Simulation summary

Formula; Space group; Case; Theory; Remark; Result; experiment
Zr4CoIr3Sb4; P-43m; -; PBEsol; without LO-TO splitting; top optical phonon 245 cm-1; -
GeGaInTe4; I-4m2; -; LDA; -; calculated band gap 0.00 eV; -
intermetallic CoNi7Al8; Pmmm; (001) biaxial strain, ε = +1%; BLYP; -; net moment 0.03 μB/atom; -
intermetallic KCdBi; P4/nmm; -; PBEsol; without LO-TO splitting; top optical phonon 131 cm-1; -
TiVO4 (titanium vanadium oxide); Cmmm; +0.5% [001] uniaxial strain; PW91; -; "density of states within about 0.2 eV of the Fermi level 0.491 states/eV per atom; spin polarisation near the Fermi level 97.01 %; largest spin moment on one atom 0.913 μB"; -
tetragonal silver gallium sulfide; -; -; PBE; -; volume 22.1 Å³/atom; volume 21.30 Å³/atom (diffraction)
Li2MgZrO4 (lithium magnesium zirconium oxide); I-4m2; -0.8% [001] uniaxial strain; optB86b-vdW; -; volume 9.9 Å³/atom; -
ZrTiNbN3 (zirconium titanium niobium nitride); P3m1; [11-20]–[0001] shear strain: +1.8%; PBEsol; -; "density of states within about 0.2 eV of the Fermi level 0.396 states/eV per atom; energy relative to the unstrained cell 2.155 meV/atom; shear stress 3.762 GPa"; -
SnGe2SiO8; P2/m; (001) biaxial strain, ε = -1%; MACE-MPA-0 (machine-learned potential); -; "energy relative to the unstrained cell 2.154 meV/atom; mean in-plane stress, positive in tension -3.447 GPa"; -
Hf3ZrN4 (hafnium zirconium nitride); Pm-3m; -; MACE-MPA-0 (machine-learned potential); without LO-TO splitting; top optical phonon 476 cm-1; -
pyrargyrite Ag3SbS3; R3c; -; PET-OMAD-S (machine-learned potential); -; energy of formation -0.13 eV/atom; formation enthalpy -141 kJ/mol (298 K, EMF)
Sn2HfS2Se4; P3m1; -; LDA; -; mean electron mass 0.42 m_e; -
Hg2MgSeTe2; P3m1; constrained to the MgCd2SeTe2 lattice; PBE; -; "shear modulus (Hill average) 12.37 GPa; Young's modulus (Hill average) 33.58 GPa; elastic constant C11 59.31 GPa; elastic constant C12 31.55 GPa; elastic constant C13 26.64 GPa; elastic constant C33 63.54 GPa"; -
antimony telluride; R-3m; (0001) biaxial strain, ε = -0.5%; PBE+D3; -; calculated band gap 0.00 eV; unstrained Sb2Te3 (rhombohedral tetradymite-type, R-3m): band gap 0.26 eV (4.2 K, tunnelling spectroscopy)
MoVS4 (molybdenum vanadium sulfide); P-6m2; -2% [1-100] uniaxial strain; rev-vdW-DF2; -; mean transverse strain 0.428 %; -
VCaOF4; Fdd2; -; r2SCAN; -; largest spin moment on one atom 1.040 μB; -